First-principles data

Experiment gives Pb2TlCl5 (P21/c) a volume of 27.68 Å³/atom (diffraction). Calculations on Pb$_{2}$TlCl$_{5}$ (space group P2$_{1}$/c) with r²SCAN+rVV10 yield a volume of 27.1 Å³ per atom. Calculations on CrIn$_{14}$Ge$_{6}$S$_{28}$ (space group P-1) with r²SCANh yield a volume of 22.9 Å³ per atom. With DFT (r2SCAN), we obtain for Ti$_{5}$Mg$_{2}$C$_{2}$N$_{5}$ (space group Immm) a volume of 9.7 Å³ per atom. Calculations on chalcopyrite lithium gallium telluride with DFT (r2SCAN) yield a volume of 30.0 Å³ per atom. With r²SCAN+U, we obtain for Mo$_{2}$PbO$_{8}$ (space group I-4) a volume of 12.9 Å³ per atom. When Ga3Ti (I4/mmm) is measured, the volume is 15.75 Å³/atom (diffraction). Calculations on D022-Ga$_{3}$Ti with DFT (r2SCAN) yield a volume of 15.4 Å³ per atom. With DFT (r2SCAN), we obtain for Au$_{3}$CuTa$_{8}$ (space group P4/mmm) a volume of 17.4 Å³ per atom. Calculations on Ti$_{3}$N$_{2}$S$_{3}$ (space group Cmcm) with hybrid DFT (HSE06) yield a volume of 22.7 Å³ per atom. Measurements on Cu2GeSe3 (Cc) find a volume of 21.48 Å³/atom (293 K, diffraction). Calculations on copper germanium selenide (Cu$_{2}$GeSe$_{3}$) (space group Cc) with hybrid DFT (HSE06) yield a volume of 21.9 Å³ per atom. Calculations on SnCoMn$_{2}$ (space group Imm2) with DFT (r2SCAN) yield a volume of 15.1 Å³ per atom. When ZrP (Fm-3m) is measured, the volume is 18.30 Å³/atom (diffraction). With r²SCAN+rVV10, we obtain for ZrP (space group Fm-3m) a volume of 18.4 Å³ per atom. With DFT (PBEsol), we obtain for VNb$_{2}$O$_{3}$ (space group P4/mmm) a volume of 11.5 Å³ per atom.